First-principles data

At the WC level, fluorite-type cobalt disilicide (Fm-3m, No. 225) shows a N(E) within ~0.2 eV of E_F of 0.350 states/eV per atom and a mean magnitude of the group velocity on the Fermi surface of 7.375 10⁵ m/s.

According to DFT (PBE), a sheet of ZrSn2S6 (-0.5% biaxial strain in its plane) has an ionization potential (IP) of 6.62 eV.

At the PET-MAD-S 1.6 (machine-learned potential) level, Sn4CuAu3 (P2/m, No. 10) (biaxially strained by -1.6% in the (010) plane) shows an E_strained − E_unstrained of 4.062 meV atom⁻¹ and a mean in-plane stress σ_∥ (positive = tensile) of -1.903 GPa.

According to DFT (PBEsol), Nb2ZrPb3O9 (P4/mmm, No. 123) (biaxially strained by -1% in the (001) plane) has a cell volume per atom of 13.3 Å³/atom.

According to DFT (PBEsol), WZr4C5 (R-3m, No. 166) (uniaxial strain ε = +2.4% along [0001]) has a computed band gap of 0.00 eV.

According to rev-vdW-DF2, TaNbSTe3 (P3m1, No. 156) has a N(E) within ~0.2 eV of E_F of 1.111 states/eV per atom.

At the HSE06@PBE level, lanthanum yttrium oxide (P3m1, No. 156) (biaxially strained by +0.75% in the (10-10) plane) shows a computed E_g^dir of 6.262 eV.

According to DFT (PBEsol), AlCo2Ta (P4/mmm, No. 123) (ferromagnetic (001) planes stacked antiferromagnetically) has an a of 4.213 angstrom, a unit cell dimension c of 2.858 angstrom, a volumetric mass density of 10.66 g/cm³ and an average nearest-neighbour interatomic distance of 2.546 angstrom.

In the lab, CuCl (F-43m) shows a volume of 19.90 Å³/atom (diffraction). At the PBE+D3(BJ)+U level, zinc-blende cuprous chloride (initial structure: R3m) shows a cell volume per atom of 19.2 Å³/atom.

According to DFT (PBE), Ni2IrCoGe4 (Pm, No. 6) has a N(E) within ~0.2 eV of E_F of 0.317 states/eV per atom.

At the HSE06@PBE level, a 2D form of Zn2NBr (-2% equibiaxial in-plane strain) (remark: doubtful) shows an E_vac − E_CBM of 3.26 eV.

According to PBE0, NZP-type Ti4CaP6O24 (uniaxial strain ε = +2.25% along [0001]) has a computed band gap of 5.34 eV.

According to MACE-MPA-0+D3(BJ) (machine-learned potential), ordered Na0.5Li0.5S (P63/mmc, No. 194) has a cell volume per atom of 18.4 Å³/atom.

In experiments on GaSe (phase not stated), the formation enthalpy is -161.2 kJ/mol. At the RPBE+D3 level, beta-gallium(II) selenide (P63/mmc, No. 194) shows a formation energy per atom of -0.62 eV per atom.

As measured, unstrained Nb2O5 (C2/c) has a volume of 11.91 Å³/atom (diffraction). At the DFT (PBE) level, Nb2O5 (Cmmm) (+1.2% uniaxial strain along [100]) shows a cell volume per atom of 14.1 Å³/atom.

According to rev-vdW-DF2, Ge2SbGaTe5 (P3m1, No. 156) (biaxially strained by -2.4% in the (0001) plane) has an ε_⊥ (normal to the (0001) plane) of 2.511 %.

In the lab, SiO2 (Cc) shows a = 18.49, b = 4.991 Å (single crystal, single-crystal X-ray diffraction, on the paper's own axes). According to DFT (PBEsol), SiO2 (Cc) (-3% uniaxial strain along [100]) (remark: doubtful) has a b-axis length of 8.795 angstrom.

At the B3LYP level, Ba4OBr6 (P63mc) shows a computed E_g^dir of 5.899 eV.

According to DFT (PBE), lutetium scandate (P3m1, No. 156) has a minimum optical phonon frequency ω_min at the Γ point (imaginary modes negative) of 136.7 cm-1.

At the PET-MAD-S 1.6 (machine-learned potential) level, NbTa2N3 (P-6, No. 174) (remark: without LO-TO splitting) shows a highest Γ-point phonon frequency of 689 cm-1.

According to SevenNet-0+D3(BJ) (machine-learned potential), magnesium niobate (P21212, No. 18) has a Hill-averaged shear modulus G_H of 52.08 GPa, an aggregate Young's modulus Y (VRH) of 138.8 GPa, an energy difference ΔE with respect to the Pbcn ordered configuration of 34.66 meV atom⁻¹, a Hill-averaged Poisson ratio of 0.332, a polycrystalline longitudinal elastic wave velocity v_l of 6.510 km s⁻¹ and a transverse sound velocity v_t of the polycrystalline aggregate of 3.264 km s⁻¹.

At the r2SCAN meta-GGA level, PbCu2O3 (Cmmm) shows a N(E) within ~0.2 eV of E_F of 0.323 states/eV per atom.

At the DFT (PBEsol) level, W3MoO12 (Pmm2) (+1.6% biaxial strain in the (001) plane, other dimensions held) shows a mean in-plane stress σ_∥ (positive = tensile) of 7.963 GPa.

According to SevenNet-0 (machine-learned potential), TaK2SbO6 (P4/mmm, No. 123) (uniaxial strain ε = +2% along [110]) has a cell volume per atom of 13.3 Å³/atom.